DFT results

With PBEsol, we obtain for rhombohedral indium nitride (R3m) a volume per atom of 15.5 Å3/atom. In the lab, InN (P63mc) shows a volume of 15.39 Å³/atom (diffraction).

Calculations on KScRu2O6 (P4/mmm) (at 3 GPa) with vdW-DF-cx yield a D(E) averaged from about 0.2 eV below to about 0.2 eV above EF of 0.608 states/eV per atom.

Calculations on rhombohedral nickel oxide (R-3m) (under uniaxial strain of +1.5% in the [1-100] direction, other dimensions fixed) with HSE06 (remark: doubtful) yield an average electron effective mass of 0.97 m_0.

Calculations on cubic sodium selenoantimonate (external pressure of 4.5 GPa) with LDA yield a volume per atom of 21.6 Å3/atom. Experimentally, Na3SbSe4 (I-43m) at ambient pressure has a volume of 26.38 Å³/atom (diffraction).

With r²SCAN, we obtain for In3Al2N5 (R-3m) a lattice constant a of 3.121 angstrom, a c lattice constant of 38.73 angstrom, a calculated density of 7.146 g/cc and a mean nearest-neighbour (NN) spacing of 2.179 angstrom.

Calculations on cubic Cr6SnP (Pm-3) with r²SCAN yield an E_f of 0.20 eV/atom.

With SevenNet-l3i5 (machine-learned potential), we obtain for rhombohedral NaRhF6 (R-3) (biaxial ε∥ = +0.5%, (0001) plane) a volume per atom of 15.7 Å3/atom.

Calculations on Cu2NiSn (P4/nmm) (on the lattice of Ag2NiSn) with r²SCAN yield a D(E) averaged from about 0.2 eV below to about 0.2 eV above EF of 0.521 states/eV per atom.

With HSE06, we obtain for CoIn2 (Cmc21) (at 7.5 GPa) a theoretical band gap Eg of 0.00 eV.

With AM05, we obtain for rhombohedral HgZnS2 (R3m) an average electron effective mass of 0.08 m_0.

Calculations on tetragonal CoAg (P4/nmm) (at the lattice parameters of CoPt) with LDA yield a theoretical band gap Eg of 0.00 eV.

With PET-OMat-S (machine-learned potential), we obtain for orthorhombic In3GaP4 (Amm2) (biaxial ε∥ = +2.25%, (001) plane) (remark: without LO-TO splitting) a top zone-centre optical mode of 315 cm^-1.

Calculations on hexagonal Ti3ZrBi2P2 (P-6m2) (external pressure of 5 GPa) with r²SCAN yield a D(E) averaged from about 0.4 eV below to about 0.4 eV above EF of 0.455 states/eV per atom.

With HSE06, we obtain for orthorhombic Ta11Mo (Immm) a volume per atom of 17.9 Å3/atom.

With PET-OMat-S (machine-learned potential), we obtain for orthorhombic Ni5Al6 (Immm) a volume per atom of 12.8 Å3/atom.

With r²SCAN, we obtain for monoclinic Mg8Si3GeO16 (Pm) an E_f of -2.99 eV/atom.